Calculated properties

formula; space group; system; expt.; theory; remark; result
RbMgP3O6; No. 146; -; -; HSE06+BSE; -; "binding energy of the lowest direct exciton 0.970 eV; energy of the lowest bright exciton 4.498 eV; refractive index at 589 nm with excitons 1.864"
CaPtP; No. 187; -; -; r2SCAN meta-GGA; -; volume 19.9 Å³/atom
CdZnGa4O8; No. 160; -; -; DFT (PBEsol); without LO-TO splitting; highest zone-center phonon frequency 747 cm-1
Be3ZnSe4; No. 215; -; -; WC; -; calculated smallest direct gap 2.594 eV
Ba3MgO4; No. 65; -; -; MACE-MPA-0 (machine-learned potential); -; volume 19.5 Å³/atom
MgCd3SeTe3; No. 25; -1% uniaxial strain along [010]; -; HSE06 hybrid DFT; -; calculated smallest direct gap 1.694 eV
Ti2NbWN2; P4mm; -; -; r2SCAN meta-GGA; -; "density of states within about 0.2 eV of the Fermi level 0.844 states/eV per atom; Drude plasma energy (mean over directions) 4.616 eV; Drude plasma energy (in the basal plane) 5.497 eV; Drude plasma energy (along c) 1.867 eV; resistivity times mean free path, ρλ (mean over directions) 8.948 10⁻¹⁶ Ω m²; resistivity times mean free path, ρλ (in the basal plane) 6.393 10⁻¹⁶ Ω m²"
SiO2; No. 14; +1.5% biaxial strain in the (100) plane; unstrained SiO2 (P42/mnm): highest zone-centre phonon = 966.2 cm⁻¹ (Raman); r2SCAN meta-GGA; without LO-TO splitting; highest zone-center phonon frequency 1210 cm-1
SrAlSiP3; No. 4; -; -; vdW-DF3-opt1; doubtful; hole mass (harmonic mean over directions) 0.649 m_e
AgInSeS; Pm; -; -; DFT-LDA; doubtful: it includes the strain energy of another functional's geometry; energy of mixing from AgInS2 and AgInSe2 in the Pmn21 structure 3.073 meV/atom
MnP-type NiSi; -; +4.5% biaxial strain in the (001) plane, other dimensions held; unstrained NiSi (Pnma): band gap = 0 eV (a metal, no gap); HSE12s; doubtful: it relaxed to a cell whose proportions differ from the given one's by over 8%; calculated band gap 0.00 eV
NbPtZn; No. 187; -; -; r2SCAN meta-GGA; -; formation energy -0.55 eV/atom
Al2SnSe; I-42d; -; -; EV93; -; mean electron effective mass 0.11 m_e
CaNi2Si; No. 166; -; -; DFT (PBEsol); -; "lowest optical phonon at the zone centre (negative if imaginary) 114.6 cm⁻¹; resistivity from phonons at 300 K (in the basal plane) 6.708 μΩ cm; resistivity from phonons at 300 K (along c) 55.70 μΩ cm; electron-phonon coupling constant λ 0.320; electrons' mean free path at 300 K 10.45 nm"
NbW; Cmm2; -; -; r2SCAN meta-GGA; -; "density of states within about 0.2 eV of the Fermi level 0.691 states/eV per atom; Drude plasma energy (mean over directions) 6.990 eV; resistivity times mean free path, ρλ (mean over directions) 7.652 10⁻¹⁶ Ω m²"
TaNbN2; P-62m; -; -; HSE06 hybrid DFT; -; density of states within about 0.4 eV of the Fermi level 0.031 states/eV per atom